[MACE-MPA-0 (machine-learned potential)] Ta2Mn3Al (Cmmm), -2.4% biaxial strain in the (001) plane: volume per atom = 13 Å^3/atom
[PBEsol] InKP2S7 (C2, no. 5), under an applied pressure of 2 GPa: volume per atom = 23 Å^3/atom; vs experiment: InKP2S7 (C2) at ambient pressure: volume = 24.74 Å³/atom (diffraction)
[PBEsol] CoTi2 (I4/mmm, no. 139), +1.2% strain applied along the [110] axis: volume per atom = 14 Å^3/atom; vs experiment: unstrained CoTi2 (Fd-3m): volume = 12.70 Å³/atom (diffraction)
[r2SCAN] ordered AlP0.2As0.6Sb0.2 (Imm2, no. 44), Imm2 configuration, 40% heteroatomic pairs: volume per atom = 24 Å^3/atom
[r2SCAN] MgRh4ZnGa2 (P4/mmm), P4/mmm order with 67% unlike pairs: volume per atom = 14 Å^3/atom
[PBEsol] Pt2NdSi2 (I4/mmm, no. 139): volume per atom = 17 Å^3/atom
[r2SCAN] MoTlF6 (Fm-3m): volume per atom = 25 Å^3/atom
[HSE06] Pb6SSe4Te (P3m1, no. 156), (0001) plane strained biaxially by +2.4%: volume per atom = 30 Å^3/atom
[r2SCAN] indium tantalate (InTaO4) (Cmcm, no. 63), (001) plane strained biaxially by -0.8%: volume per atom = 15 Å^3/atom; vs experiment: unstrained InTaO4 (P2/c): volume = 11.98 Å³/atom (diffraction)
[LDA] potassium peroxide (KO) (Cmce, no. 64), -0.75% strain applied along the [100] axis: volume per atom = 17 Å^3/atom; vs experiment: unstrained KO (Cmce): volume = 19.10 Å³/atom (diffraction)
[r2SCAN] Bi4Cu3Mg3 (P-43m, no. 215): volume per atom = 26 Å^3/atom
[r2SCAN] Hf3B4 (Immm, no. 71), under an applied pressure of 15 GPa: volume per atom = 11 Å^3/atom
[r2SCAN] Au2Cu2SnBi (Fmm2): volume per atom = 19 Å^3/atom
[PBEsol] Mg3PN3 (P63/mmc): volume per atom = 13 Å^3/atom
[PET-OMat-S (machine-learned potential)] Sc4AgGa2In (R-3m): volume per atom = 20 Å^3/atom
[r2SCAN] ordered CuInSe1.75S0.25 (Imm2, no. 44): volume per atom = 24 Å^3/atom